First-principles data

At the r²SCAN level, tetragonal Al3 Co4 Fe1 in P4/mmm, #123 shows a near-Fermi-level density of states (DOS, window half-width ≈ 0.2 eV) of 0.391 states/eV per atom, a spin polarization near E_F of 18.31 % and a max. atomic spin moment m_s of 2.988 μ_B.

At the GGA-PBE level, monoclinic C4 Mo1 Ti2 Zr1 in C2/m, #12 (remark: doubtful: it includes the strain energy of another functional's geometry) shows a ΔE_f of -0.68 eV/atom.

At the r²SCAN level, trigonal Al2 Ga1 P3 in P3m1, #156 ((0001) plane strained biaxially by -2.4%) shows an ε_s of 9.9.

According to GGA-PBE, elpasolite CLYC in Fm-3m, #225 (under 3 GPa pressure) has a mean atomic volume of 26.7 Å³ per atom. In the lab, Cs2LiYCl6 (Fm-3m) at ambient pressure shows a volume of 28.82 Å³/atom (diffraction).

According to EAM (force field), Cu5Co3 in P-6m2 has a mean atomic volume of 12.8 Å³ per atom.

At the PBE+D3(BJ) level, VPtSe4 in P-3m1 (on the lattice of SnPtSe4) shows a calculated band gap of 0.00 eV.

According to r²SCAN, CsCl-type CuZr (+1.6% uniaxial deformation along [110]) (remark: doubtful) has a net magnetization of 0.00 Bohr magnetons per atom.

According to optB86b-vdW, BiSc2InN4 in P4/mmm (+2% biaxial strain in the (001) plane) has a near-Fermi-level density of states (DOS, window half-width ≈ 0.2 eV) of 0.138 states/eV per atom.

At the PET-MAD-S 1.6 (machine-learned potential) level, rhombohedral Ge2 N4 Ti1 in R3m, #160 shows a ΔE_f of -0.53 eV/atom.

According to DFT-LDA, orthorhombic Al1 As2 B3 N2 in Pmm2, #25 (remark: doubtful: it includes the strain energy of another functional's geometry) has a ΔE_f of -0.06 eV/atom.

According to vdW-DF2, cubic Ge1 Rb4 S4 in P-43m, #215 has a calculated band gap of 2.07 eV.

According to GGA-PBEsol, tetragonal Cu1 La2 Ru1 Sb4 in P-4m2, #115 ((100) plane strained biaxially by +0.5%) has a near-Fermi-level density of states (DOS, window half-width ≈ 0.2 eV) of 0.742 states/eV per atom and a max. atomic spin moment m_s of 0.000 μ_B.

According to DFT-LDA, orthorhombic SbSCl (antimony sulfochloride) in Pnma, #62 (lattice parameters set to SbSBr values) has a calculated E_g^dir of 1.404 eV.

According to rev-vdW-DF2, Bi4SeTe5 in Cm (at 4 GPa) has a mean atomic volume of 29.9 Å³ per atom.

At the GGA-PBEsol level, trigonal ordered Ge0.25Si0.75O2 in P321, #150 (ε_biax = +2% in the (0001) plane, all other strains zero) (remark: doubtful) shows a longest O bond length in the first coordination shell of 1.757 Å.

At the r²SCAN level, tetragonal Co2 Ir1 Nb1 in P4/mmm, #123 shows a lowest q = 0 optical phonon frequency ν_opt (minus sign if imaginary) of 151.8 cm⁻¹.

At the r²SCAN level, monoclinic Ge1 Mn1 S2 in C2/m, #12 ((001) plane strained biaxially by -1%) shows a max. atomic spin moment m_s of 4.350 μ_B.

At the GGA-PBE level, orthorhombic Al2 Ni3 Pt3 in Pmmm, #47 shows a net magnetization of 0.17 Bohr magnetons per atom.

At the WC level, trigonal B1 Ga1 N1 Sb1 in P3m1, #156 shows a mean atomic volume of 15.0 Å³ per atom.

At the GGA-PBE level, monoclinic Co1 Cu1 Ni2 in P2/m, #10 (-0.8% uniaxial deformation along [010]) shows a calculated band gap of 0.00 eV.

At the optB88-vdW level, trigonal ordered MoSe1.5Te0.5 in P3m1, #156 shows a calculated band gap of 0.63 eV. In experiments on MoSe1.5Te0.5 (alloy, P63/mmc), the optical gap is 1.42 eV (1 layer, photoluminescence peak).

At the SevenNet-l3i5 (machine-learned potential) level, HfO2 in P42/nmc shows a total-energy difference E − E_P21/c of 54.91 meV/atom.

At the GGA-PBE level, clinoenstatite-type magnesium metagermanate (+4.5% strain along [001], no Poisson relaxation) shows a calculated E_g^dir of 2.416 eV. As measured, unstrained MgGeO3 (Pbca) has an optical gap of 5.68 eV (polycrystal, 295 K, diffuse reflectance).

At the GGA-PBEsol level, monoclinic ordered HfGe0.5Si0.5O4 in C2, #5 shows a ΔE_f of -2.82 eV/atom.